Calculations on rhombohedral Mg$_{2}$ZnCu$_{3}$ (R$\bar{3}$m, No. 166) with PBE yield a calculated VBM–CBM gap of 0.0 eV.

Calculations on YLaAl2O6 (P-3m1) (on the lattice of YLuAl2O6) with MACE-MPA-0 (machine-learned potential) yield a compression modulus of 215 GPa.

With LDA, we obtain for monoclinic ordered Al$_{0.25}$In$_{0.5}$Ga$_{0.25}$N (Cm, No. 8) (remark: doubtful: it includes the strain energy of another functional's geometry) a formation energy of -0.6 eV atom⁻¹.

With PBE, we obtain for trigonal ordered Si$_{0.5}$Ge$_{0.5}$ (P$\bar{3}$m1, No. 164) an atomic volume of 22 Å³ per atom.

With r2SCAN, we obtain for CrNbO4 (I-4m2) (+1% biaxial strain in the (110) plane) a perpendicular strain ε$_{⊥}$ along the (110) normal of -1.029 %.

Calculations on hexagonal RhCu (P6$_{3}$/mmc, No. 194) with PBE yield a calculated VBM–CBM gap of 0.0 eV.

Calculations on tetragonal Hf$_{4}$NbN$_{5}$ (I4/mmm, No. 139) (biaxially strained by +2.4% in the (100) plane, cell otherwise fixed) with PBE (remark: doubtful) yield a density of states within about 0.2 eV of the Fermi energy of 0.355 states/eV per atom.

With r2SCAN, we obtain for hexagonal Pr$_{2}$MoN$_{2}$O$_{2}$ (P$\bar{6}$m2, No. 187) (at 2.5 GPa) a density of states within about 0.2 eV of the Fermi energy of 1.316 states/eV per atom and a max. atomic spin moment m$_{s}$ of 1.916 μB.

Calculations on tetragonal NbWNiSi$_{6}$ (I4mm, No. 107) (at the lattice parameters of NbWMoSi$_{6}$) with PBE yield a ⟨d$_{NN}$⟩ of 2.561 Å and a mean distance between the nickel site and the 10 closest atoms of 2.579 Å.

With PBEsol, we obtain for IrCo2 (P-3m1) (-0.8% biaxial strain in the (0001) plane) an a of 2.589 Å, a unit cell dimension c of 12.20 Å, a density ρ of 14.55 g/cm3, a ⟨d$_{NN}$⟩ of 2.466 Å, a shortest Ir nearest-neighbour distance of 2.563 Å and a maximum first-shell bond length around iridium of 2.738 Å.

Calculations on hexagonal ZnIn$_{2}$SiO$_{6}$ (P$\bar{6}$m2, No. 187) with MACE-MPA-0 (machine-learned potential) yield a compression modulus of 85 GPa.

Calculations on 4H-germanium (P6$_{3}$/mmc, No. 194) with PET-OMAD-S (machine-learned potential) yield an atomic volume of 23 Å³ per atom. In the lab, Ge (Fd-3m) shows a volume of 22.63 Å³/atom (298 K, diffraction).

With PBEsol, we obtain for monoclinic ScRh$_{6}$C$_{2}$Se$_{2}$ (Pm, No. 6) (biaxially strained by +3% in the (010) plane, cell otherwise fixed) (remark: doubtful) a strain energy per atom of 19.90 meV/atom.

With PBEsol+D3(BJ), we obtain for orthorhombic Sn$_{2}$CTe$_{6}$ (C222, No. 21) (remark: doubtful: it relaxed to a cell whose proportions differ from the given one's by over 8%) an atomic volume of 41 Å³ per atom.

With MACE-MPA-0 (machine-learned potential), we obtain for HfZr4Se10 (R-3m) (remark: without LO-TO splitting) a highest optical phonon frequency at Γ of 158 cm⁻¹.

Calculations on monoclinic ordered Ga$_{0.5}$Al$_{0.5}$Sb (Cm, No. 8) ([100]–[010] shear strain: +2.25%) with PBE yield a ⟨d$_{NN}$⟩ of 2.685 Å, a shortest Al nearest-neighbour distance of 2.685 Å and a maximum first-shell bond length around aluminum of 2.696 Å.

Calculations on orthorhombic cesium strontium bromide (Pnma, No. 62) (-1.5% [010] uniaxial strain) with PET-OMAD-S (machine-learned potential) yield an atomic volume of 39 Å³ per atom.

Calculations on layered perovskite distrontium ruthenate with PBE yield a magnetization M of 0.1 μ_B/atom.

With PET-OMat-S+D3(BJ) (machine-learned potential), we obtain for trigonal ordered In$_{0.5}$Ga$_{0.5}$S (P$\bar{3}$m1, No. 164) (at the lattice parameters of InGaSe$_{2}$) (remark: without LO-TO splitting) a highest optical phonon frequency at Γ of 288 cm⁻¹.

Calculations on Heusler Ni$_{2}$MnGe with PBE yield a density ρ of 8.309 g/cm3, a ⟨d$_{NN}$⟩ of 2.514 Å, an a of 5.807 Å and a mean distance between the germanium site and the 8 closest atoms of 2.514 Å. Experiment gives it a = 5.822 Å (L2_1 Heusler, cubic, 300 K, x-ray diffraction).

With PBE+D3(BJ), we obtain for rhombohedral SbAlSe$_{2}$Te (R3m, No. 160) a compression modulus of 38 GPa.

With r2SCAN, we obtain for HfZr3O8 (P-42m) an a of 5.081 Å, a unit cell dimension c of 5.212 Å, a density ρ of 7.159 g/cm3 and a ⟨d$_{NN}$⟩ of 2.063 Å.

With LDA, we obtain for monoclinic tantalum pentoxide (C2/m, No. 12) ((001) plane strained biaxially by -1.5%) a strain energy per atom of 8.538 meV/atom and a direction-averaged in-plane stress σ$_{ip}$ (positive for tension) of -6.542 GPa.

With PBEsol, we obtain for ScGe2TaO6 (Amm2) an atomic volume of 13 Å³ per atom.